GGA-PBEsol predicts that ZnSnAsSb(010) surface [Cc] (d_slab = 12.9 Å) has an ionization energy of 4.65 eV.
GGA-PBEsol gives a (111) surface slab of YbIn₃ (thickness ~8 Å, Ga replacing the outermost In atoms) (remark: 4f levels left out) a theoretical band gap of 0.00 eV.
N12-SX predicts that NaO(110) surface [Cmce] (d_slab = 8.6 Å) (remark: doubtful: it includes the strain energy of another functional's geometry) has a surface energy of 0.59 J/m2.
r²SCAN predicts that Zr₂O [Pnnm] has a bulk modulus of 165 GPa.
PBEsol+U predicts that Rb₂LiFeF₆ [Fm3̄m] has a theoretical widest gap near the Fermi level of 3.356 eV and a theoretical gap between filled and empty levels of 3.356 eV.
PET-OMat-S (machine-learned potential) predicts that a neutral Ni-on-Pd antisite in Hf2PdNiSi4 [Pm] (32-atom cell, from the pure elements) has a defect formation energy of 0.25 eV.
r²SCAN+rVV10 gives a 2D sheet of SnSe [P2₁/m] (number of layers: 1) (remark: doubtful: the cells may differ in a second way, such as a distortion that only some of them made, so their differences needn't come from the stated change) an electron affinity of 3.27 eV. In experiments on SnSe (orthorhombic (GeS-type, Pnma)), the electron affinity is 4.03 eV ((100) face, photoemission plus optical absorption).
mTASK gives the (110) surface of monoclinic AlNbO4 [C2/m] (7.2 Å film) an ionization energy of 7.22 eV.